* L12 FeNi3 (Pm-3m): SevenNet-0 (machine-learned potential) volume per atom 11.0 A^3/atom; vs lab value: volume 11.14 Å³/atom (diffraction)
* wurtzite BeTe (P63mc, No. 186), +0.75% [11-20] uniaxial strain: PBEsol volume per atom 22.2 A^3/atom
* ordered Hf0.25Ti0.75N (C2/m, No. 12), (001)-plane biaxial strain: +3%: GFN1-xTB (tight binding) volume per atom 9.7 A^3/atom
* Ta2W3Ge5Si5 (Cm, No. 8), -1.2% [010] uniaxial strain: PET-OMAD-S (machine-learned potential) volume per atom 14.4 A^3/atom